DFT (PBEsol) predicts that the (001) B20 CoGe surface (space group P213, no. 198) (thickness t = 9.2 Å) has a vacuum work function of 4.56 eV.
r2SCAN+rVV10 predicts that the (10-10) face of molybdenum nitride (MoN) (space group P63/mmc, no. 194) (thickness t = 7.4 Å) has a density of states within about 0.2 eV of the Fermi energy of 0.572 states/eV per atom.
DFT-LDA gives TiTaCoAl3 (space group Amm2) a density of states within about 0.2 eV of the Fermi energy of 0.789 states/eV per atom and a largest local magnetic moment (spin contribution) of 0.000 μ_B.
r2SCAN meta-GGA predicts that the point defect V(Ta)⁰ (site 2 of 3) in ordered TaAs0.75P0.25 (space group C2, no. 5) (32-atom supercell, elemental reference states) has a defect formation energy of 3.39 eV.
DFT-LDA gives the point defect Ta(Li)⁰ (site 1 of 2) in ordered LiTa0.5Nb0.5O3 (space group R3, no. 146) (40-atom supercell, elemental reference states) (remark: doubtful: it includes the strain energy of another functional's geometry) a defect formation energy of 2.72 eV.
LAK gives MoCrAl (space group I4mm) a density of states within about 0.4 eV of the Fermi energy of 0.666 states/eV per atom.
r2SCAN meta-GGA predicts that Zn substituting for Hg in Pt3Hg (space group Pm-3m) (1 in 8) has a density of states within about 0.4 eV of the Fermi energy of 0.832 states/eV per atom.
RPBE predicts that Cd2Ni5Zn5 intermetallic (space group P-3m1, no. 164) has an atomic volume of 14.7 A^3/atom.
DFT-LDA predicts that the (11-20) ordered Ga0.5Al0.5N surface (space group P3m1, no. 156) (thickness t = 4.7 Å) has an electron affinity χ of 4.14 eV.
rev-vdW-DF2 gives the point defect Pb(Sb) in pyrite-type PtSb2 (6.25% Pb-doped) a density of states within about 0.4 eV of the Fermi energy of 0.286 states/eV per atom.
r2SCAN meta-GGA predicts that the (100) face of lanthanum nickel phosphide (LaNi2P2) (space group I4/mmm, no. 139) (thickness t = 7.9 Å) has a calculated energy gap of 0.00 eV. In experiments on bulk LaNi2P2 (I4/mmm), the band gap is 0 eV (metallic, no gap).
PW91 predicts that Ti4AuZn (space group C2/m) has an E_form of -0.27 eV atom⁻¹.
DFT (PBEsol) gives the (0001) hexagonal close-packed Ru surface (thickness t = 6.4 Å) a surface formation energy of 2.95 J/m2.
DFT (PBE) predicts that the (010) surface of BaNCSCl (space group P21/m) (6.9 Å film) has an electron affinity χ of 1.62 eV.
DFT (PBEsol) predicts that BeZn3S3Se (space group R3m, no. 160) (remark: without LO-TO splitting) has a top zone-centre optical mode of 591 cm^-1.
PBE+D3(BJ) predicts that Sb4Ga2Se6Te3 (space group Cm, no. 8) has a unit cell dimension a of 19.04 angstrom, a b of 4.008 angstrom, a c-axis lattice parameter of 13.19 angstrom, a density ρ of 6.280 g/cm3, an average nearest-neighbor distance ⟨d_NN⟩ of 2.769 angstrom and a conventional-cell β of 128.8 °.
DFT (PBEsol) predicts that the point defect V(N)⁰ (next to 1 Ga and 3 In) in ordered In0.5Ga0.5N (space group P3m1, no. 156) ((0001) biaxial strain ε = +1.5% (indexed on the ordered crystal's axes), 32 atoms per cell) has an average nearest-neighbor outward relaxation at the defect site of -0.043 angstrom and a displacement d_max of the most displaced host atom of 0.167 angstrom.
MS2 gives gallium aluminum oxide (GaAlO3) (space group R-3, no. 148) a calculated width of the largest electronic gap close to E_F of 4.387 eV and a calculated E_LUMO − E_HOMO of 4.387 eV. In the lab, GaAlO3 (alloy, R-3c) shows a band gap of 6.45 eV (film, XPS energy-loss onset).
r2SCAN+rVV10 gives a two-dimensional structure of WSTe (space group P63mc, no. 186) (1L nanosheet) (remark: doubtful) an E_vac − E_VBM of 4.51 eV.
DFT-LDA predicts that the (110) ordered In0.5Al0.5N surface (space group I-42d, no. 122) (thickness t = 5.0 Å) (remark: doubtful: it includes the strain energy of another functional's geometry) has a surface formation energy of 2.12 J/m2.
HSE06 hybrid DFT gives ordered Sc0.25Al0.75N (space group P3m1, no. 156) a calculated direct band gap of 4.279 eV.
SevenNet-0 (machine-learned potential) predicts that HfTa2Nb3N6 (space group Cm) has an atomic volume of 11.1 A^3/atom.
DFT-LDA predicts that TaMo2 intermetallic (space group Fmmm, no. 69) has a density of states within about 0.2 eV of the Fermi energy of 0.534 states/eV per atom and an average Fermi velocity of 7.380 10⁵ m/s.
rev-vdW-DF2 gives the point defect V(Be)⁰ in SiS2-type BeBr2 (30-atom cell, Br-rich growth conditions) a defect formation energy of 0.80 eV.
DFT (PBEsol) gives magnesium cadmium zinc oxide (Mg2CdZn3O6) (space group R3, no. 146) a transverse sound velocity v_t of the polycrystalline aggregate of 2.705 km/s and a θ_D from the mean sound velocity of 391.7 K.
PBE+D3(BJ) gives the point defect V(S)⁰ (site 7 of 7) in ordered SnS1.75Se0.25 (space group Pm, no. 6) (24-atom supercell, elemental reference states) a defect formation energy of 1.66 eV.
rev-vdW-DF2 gives a slab cut parallel to the (010) plane of ordered Ta0.25Nb0.75Ru (thickness: approx. 12 Å, indexing: ordered cell, substitution: Ti for outermost Nb) a calculated energy gap of 0.00 eV.
r2SCAN meta-GGA predicts that the (11-20) InGaBAs3 surface (space group P3m1, no. 156) (thickness t = 3.9 Å) has an E_vac − E_VBM of 5.55 eV.
HSE06@PBE predicts that the point defect Al(In)⁰ (site 2 of 3) in indium gallium aluminum nitride (In3GaAl2N6) (space group P3m1, no. 156) (36-site supercell) has a calculated width of the largest electronic gap close to E_F of 1.763 eV and a calculated E_LUMO − E_HOMO of 1.763 eV.
PBE0@PBE gives the (010) face of indium gallium aluminum arsenide (InGaAlAs3) (space group Imm2, no. 44) (thickness t = 6.2 Å) an electron affinity χ of 4.16 eV.
DFT-LDA gives the (101) L10 NiCu surface (thickness t = 8.0 Å) a calculated energy gap of 0.00 eV.
HSE06+D3(BJ) gives a neutral P-on-As antisite in Ga3P2As (space group P-4m2) (24-atom cell) a calculated width of the largest electronic gap close to E_F of 2.130 eV and a calculated E_LUMO − E_HOMO of 2.130 eV.